Simulation summary

## cubic NaInS2 in Fd-3m
PBE results
average volume per atom: 21.4 A^3/atom
observed: NaInS2 (R-3m): volume = 20.76 Å³/atom (diffraction)

## trigonal NaAg4Pb2O6 in P31m
r2SCAN results
average volume per atom: 15.3 A^3/atom

## cubic BaFe3Hf4O12 in Im-3
r2SCAN+U results
ρ_calc: 8.18 g cm⁻³
energy relative to competing phases: 67 meV/atom

## tetragonal LaSbTe in P4/nmm
r2SCAN results
ρ_calc: 6.80 g cm⁻³
energy relative to competing phases: 8 meV/atom
cohesive energy Ec: 4.39 eV atom⁻¹
Fermi-level density of states: 0.22 per eV per atom

## rhombohedral P2Br3Cl4 in R3
r2SCAN+D4 results
ρ_calc: 2.62 g cm⁻³
energy relative to competing phases: 57 meV/atom

## monoclinic RuVO2F6 in P2_1, transition: Néel
r2SCAN+U fit to orders, Monte Carlo results
T_N from exchange constants fitted to spin-configuration energies: 116 K

## K2ZnSe2 in Ibam
r2SCAN+rVV10 results
ΔHf: -1.23 eV atom⁻¹

## tetragonal Cs4Pb4Sn5 in I4mm
PBE results
average volume per atom: 48.4 A^3/atom

## cubic Cu2Mg3S4 in P-43m
r2SCAN results
ΔHf: -1.07 eV atom⁻¹

## orthorhombic IrAu4Zn5 in Amm2
r2SCAN results
ΔHf: -0.23 eV atom⁻¹

## K3Pt5Ge in Imma
r2SCAN results
ΔHf: -0.31 eV atom⁻¹

## RaSrHf2O6 in Pmma
r2SCAN results
ρ_calc: 8.82 g cm⁻³
energy relative to competing phases: 17 meV/atom
cohesive energy Ec: 6.90 eV atom⁻¹

## orthorhombic BiCrSe3 in Pnma
r2SCAN+rVV10 results
remark: the magnetic order is undecided
magnetization M: 0.60 Bohr magnetons per atom

## tetragonal NaLuW2O8 (sodium lutetium tungstate) in I-4
r2SCAN results
ΔHf: -2.71 eV atom⁻¹

## NbSe2I2 in C2/m
r2SCAN+D4 results
ΔHf: -0.68 eV atom⁻¹

## orthorhombic FeCl2·2H2O in Immm
HSE06+D3 results
calculated Eg^dir: 4.08 eV
ρ_calc: 2.56 g cm⁻³
observed: FeCl2(H2O)2 (C2/m): density = 2.358 g/cm³